First-principles data

Hf₃SnS₈ [P2/m], freestanding sheet, 1 layer thick; HLE16; effective mass of electrons 0.43 m_0
BiTeO4 [P1], Se substituting for Te (3-fold site), 1 in 8; DSH; calculated widest DOS gap near the Fermi level E_F 4.529 eV; calculated energy separation between the highest filled and lowest empty states 4.529 eV
Rh₄Ni [I4/m], (100) face, slab thickness = 8.8 Å; r2SCAN+rVV10; electronic DOS in a window of about ±0.2 eV centered on the Fermi energy 1.628 states/eV per atom
Y₃AuAl₃Si₂ [P31m]; DFT-r2SCAN; a 6.950 Å; lattice constant c 4.250 Å
Cs₄TeHI [I4mm], (100) face, slab thickness = 5.6 Å; DFT-r2SCAN; electron affinity (EA) 0.57 eV
Ti₂PtGe₂ [P4/mbm]; rev-vdW-DF2 (remark: doubtful: it includes the strain energy of another functional's geometry); heat of formation -0.59 eV atom⁻¹
In₅N₂P₂Sb [I4̄m2], (100) face, slab thickness = 5.9 Å; DFT-PBEsol; work function 4.41 eV
Ca2HgI4 [R-3m]; rVV10; B_0 14 GPa
Hf₃CrAl₂C₂ [P3m1], substitutional silicon on the carbon site (next to 3 Cr and 3 Hf), 1 of 8 replaced; DFT-r2SCAN; a 3.254 Å; lattice constant c 13.83 Å; doped-site bond distance d_avg, averaged over the 6 nearest neighbours 2.459 Å; relative change in volume per atom 2.498 %
Rh2PtNi [P4/mmm], Al substituting for Ni, 1 in 8; r2SCAN+rVV10; electronic DOS in a window of about ±0.4 eV centered on the Fermi energy 1.122 states/eV per atom; spin polarization ratio near the Fermi energy -31.88 %; net μ_spin per cell 14.96 μ_B; max. atomic spin moment m_s 1.003 μ_B
NaCdAs [F4̄3m], (110) face, slab thickness = 13.8 Å; SCAN+rVV10; calculated min. direct gap 0.297 eV
SrAg₂ [C2/c]; DFT-PBEsol; volume 24.5 Å³/atom; vs observed: SrAg2 (Imma): volume = 25.57 Å³/atom (diffraction)
InS [Pnnm]; DFT-HSE06; calculated widest DOS gap near the Fermi level E_F 2.185 eV; calculated energy separation between the highest filled and lowest empty states 2.185 eV; vs observed: band gap = 1.9 eV (single crystal, 300 K, optical measurements)
LuCo₂Ge₂ [I4/mmm]; PBEsol+DMFT; highest long-lived on-site d-electron moment in the paramagnetic (PM) phase 0.178 μ_B; largest instantaneous d-electron local moment 1.401 μ_B; quasiparticle mass enhancement factor m*/m_b 1.325
Ta₂NbTe₄ [Pm]; DFT-r2SCAN; ρ 8.713 g/cm^3; ⟨d_NN⟩ 2.806 Å; a 10.79 Å; b-axis length 3.645 Å; lattice constant c 10.80 Å; angle between the a and c axes of the conventional cell 120.0 °
Y₆In₂C [Fm3̄m], (111) face, slab thickness = 11.2 Å; DFT-r2SCAN; electronic DOS in a window of about ±0.2 eV centered on the Fermi energy 0.644 states/eV per atom
CaHf₃Pd₁₂ [P4/mmm], neutral hafnium vacancy defect (site 2 of 2), periodic cell with 32 atoms; DFT-r2SCAN; average outward relaxation of the first-neighbor shell around the defect -0.036 Å; largest atomic shift in the host crystal 0.164 Å
Zr3O2 [R-3c]; WC; electronic DOS in a window of about ±0.4 eV centered on the Fermi energy 0.321 states/eV per atom
La5Zn4Al [P4/mmm]; HSE12; electronic DOS in a window of about ±0.2 eV centered on the Fermi energy 0.786 states/eV per atom
Cs3PdH5 [P4/mbm]; B3PW91; calculated widest DOS gap near the Fermi level E_F 3.607 eV; calculated energy separation between the highest filled and lowest empty states 3.607 eV
Ba₂SrCaO₄ [P4/mmm]; DFT (LDA); Debye temperature Θ_D from the average sound velocity 397.8 K
Al₃BN₂P₂ [P3m1], (112̄0) face, slab thickness = 8.2 Å; DFT-HSE06; calculated min. direct gap 1.966 eV
WPt₁₂ [Im3̄], (001) face, slab thickness = 7.4 Å; GAM (remark: doubtful: it includes the strain energy of another functional's geometry); surface energy γ 1.60 J/m2
Sr3CaFe4O12 [Amm2], K substituting for Sr (site 3 of 3), 1 in 6; PBEsol+DMFT; highest long-lived on-site d-electron moment in the paramagnetic (PM) phase 3.539 μ_B; largest instantaneous d-electron local moment 3.727 μ_B